With DFT-r2SCAN, we obtain for monoclinic Ti$_{3}$N$_{2}$ in C2/m an average volume per atom of 11 Å³/atom.
Calculations on cubic Al$_{7}$Ta in Fm$\bar{3}$m with DFT-r2SCAN yield an average volume per atom of 16 Å³/atom.
Calculations on Na2MgGeTe4 in I-42m with DFT-r2SCAN yield an average volume per atom of 30 Å³/atom.
With DFT-r2SCAN, we obtain for tetragonal Ni$_{9}$Hf$_{2}$Mg in P4/mmm an average volume per atom of 12 Å³/atom.
Calculations on monoclinic Zr$_{5}$HfN$_{6}$ in C2/m with DFT-r2SCAN yield an average volume per atom of 12 Å³/atom.
Calculations on tetragonal ZrCu$_{4}$Te$_{4}$ in I$\bar{4}$2m with optB86b-vdW yield an average volume per atom of 25 Å³/atom.
Calculations on monoclinic W$_{2}$CuErO$_{8}$ in P2/c with DFT-r2SCAN yield an average volume per atom of 12 Å³/atom.
With DFT-r2SCAN, we obtain for Ca2Ni6SiC in R-3m an average volume per atom of 14 Å³/atom.
With r²SCAN+rVV10, we obtain for Sc4Co3Cu in P4/mmm an average volume per atom of 16 Å³/atom.
Calculations on cubic ReW$_{3}$ in Pm$\bar{3}$n with DFT-r2SCAN yield an average volume per atom of 16 Å³/atom.
With r²SCAN+rVV10, we obtain for tetragonal InCu$_{3}$Te$_{4}$ in I$\bar{4}$2m an average volume per atom of 27 Å³/atom.
With r²SCAN+rVV10, we obtain for cubic ScY$_{3}$O$_{6}$ in Ia$\bar{3}$ an average volume per atom of 14 Å³/atom.
Calculations on CaHg2Bi in I4/mmm with r²SCAN+rVV10 yield an average volume per atom of 26 Å³/atom.
With r²SCAN+rVV10, we obtain for rhombohedral SbAsTeSe$_{2}$ in R3m an average volume per atom of 27 Å³/atom.
Calculations on orthorhombic CuSrBaSi in Amm2 with DFT-r2SCAN yield an average volume per atom of 30 Å³/atom.
With DFT-r2SCAN, we obtain for cubic CdCa$_{3}$ in Pm$\bar{3}$m an average volume per atom of 34 Å³/atom.
Calculations on tetragonal In$_{5}$NiGd in P4/mmm with DFT-r2SCAN yield an average volume per atom of 22 Å³/atom.
Calculations on tetragonal In$_{2}$Mg in I4/mmm with DFT-r2SCAN yield an average volume per atom of 24 Å³/atom.
Calculations on tetragonal Ga$_{2}$NaPSe$_{2}$ in I$\bar{4}$m2 with r²SCAN+rVV10 yield an average volume per atom of 24 Å³/atom.
As measured, BiBr3 (C2/m) has a volume of 36.37 Å³/atom (diffraction). Calculations on BiBr3 in Pnma (no spin) with DFT-r2SCAN yield an average volume per atom of 34 Å³/atom.
Calculations on hexagonal SnAgLa$_{3}$S$_{7}$ in P6$_{3}$ with r²SCAN+rVV10 yield an average volume per atom of 24 Å³/atom.
Calculations on monoclinic CdAg$_{2}$SiTeS$_{3}$ in Cm with r²SCAN+rVV10 yield an average volume per atom of 24 Å³/atom.
Calculations on triclinic Zn$_{16}$ZrGe$_{15}$As$_{8}$P$_{24}$ in P1 with r²SCANh yield an average volume per atom of 21 Å³/atom.
Calculations on MgHf3N4 in Pm-3m with r²SCAN+rVV10 yield an average volume per atom of 11 Å³/atom.
Calculations on hexagonal PtScP in P$\bar{6}$m2 with DFT-r2SCAN yield an average volume per atom of 17 Å³/atom.
Calculations on Ti3Co2 in P4/mmm (no spin) with DFT-r2SCAN yield an average volume per atom of 14 Å³/atom.
Calculations on tetragonal RuNaAs in P4/nmm with DFT-r2SCAN yield an average volume per atom of 19 Å³/atom.
Calculations on orthorhombic Sc$_{4}$AsSe$_{3}$ in Pmmm with r²SCAN+rVV10 yield an average volume per atom of 20 Å³/atom.
With DFT-r2SCAN, we obtain for rhombohedral Sn$_{3}$SrSe$_{4}$ in R$\bar{3}$m an average volume per atom of 28 Å³/atom.
With DFT-r2SCAN, we obtain for tetragonal SnY$_{5}$Te$_{4}$ in I4/m an average volume per atom of 30 Å³/atom.
Measurements on VMnCuO4 (Cmcm) find a volume of 11.67 Å³/atom (293 K, diffraction). Calculations on orthorhombic VMnCuO$_{4}$ in Cmcm with r²SCAN+U+rVV10 yield an average volume per atom of 11 Å³/atom.
With r²SCAN+rVV10, we obtain for LaSbO4 in P21/c an average volume per atom of 14 Å³/atom.